DFT results

compound	symmetry	case	theory	remark	calculated band-gap energy [eV]	measured
InAlO3	P63/mmc	-	HSE06@PBE	-	4.0	-
tetragonal bismuthyl chloride	-	+2% axial strain along [001] at fixed cross-section	HSE06@PBE	-	3.6	unstrained BiOCl (matlockite (PbFCl type), P4/nmm): band gap 3.4 eV (approximate)
CoRu	R-3m	-	WC	not the ground state	0.0	-
GeSi2O6	C2	-1% (001) biaxial strain	HSE06@PBE	-	6.5	-
Ca2TiRuO6	I4/m	-	DFT-HSE06	-	0.0	-
Zn4GeSi3Sb8	P-4	-	HSE06@PBE	-	0.8	-
kesterite-type copper zinc tin sulphide	-	+1.6% (001) biaxial strain	DFT-HSE06	-	1.2	-
ZrHf2S6	P-3m1	-	rev-vdW-DF2	-	0.8	-
InGa2AlSb4	Pmm2	pressure: 6 GPa	DFT (LDA)	-	0.6	-
SbVTe4	Pmn2_1	-3% (001) biaxial strain, out-of-plane dimension fixed	PBE+D3(BJ)	-	0.0	-
ordered Sn0.25Si0.75O2	C2	-3.6% (001) biaxial strain, out-of-plane dimension fixed	revPBE+D3(BJ)	-	3.6	-
Sr2AlSbO6	Fm-3m	pressure: 20 GPa	PBE+D3	-	2.8	-
Sc2AlGa3N6	P2/m	same cell size and shape as Sc2AlIn3N6	DFT-HSE06	doubtful: a control may not isolate what it is meant to, or may not be quite as described	1.6	-
ordered Al0.5Ga1.5O3	R3	+1.6% (10-10) biaxial strain	mBJ	-	5.1	Al0.5Ga1.5O3 (alloy, monoclinic beta, C2/m): band gap 5.15 eV (film, XPS energy loss onset)
B2NP	P3m1	-	DFT (LDA)	-	0.2	-
ordered CdS0.5Se0.5	P3m1	same cell size and shape as Hg2SSe	DFT-HSE06	-	1.7	-
AuIn	P-3m1	-	DFT-r2SCAN	-	0.0	AuIn (phase not stated): band gap 0 eV (a metal, no gap)
Ge9C	Cm	+3% biaxial strain in the (010) plane	GFN1-xTB (tight binding)	-	0.0	-
La2CH	R-3m	-	PBE+D3(BJ)	-	0.0	-
lanthanum oxide iodide	P4/nmm	-	HSE06@PBE	-	5.1	optical gap 4.82 eV (powder, diffuse reflectance edge)
TiWN	Cm	-2.25% biaxial strain in the (001) plane	DFT (LDA)	-	0.0	-
titanium(IV) oxide	Pnma	-	GLLB-SC	-	5.3	TiO2 (anatase, I41/amd): band gap 3.2 eV (bulk value)
ordered SnSe0.5Te0.5	R-3m	-	SCAN	-	0.0	-
TiV2NbO8	Cmm2	strained +4.5% in shear between [001] and [100]	DFT-PBEsol	-	0.0	-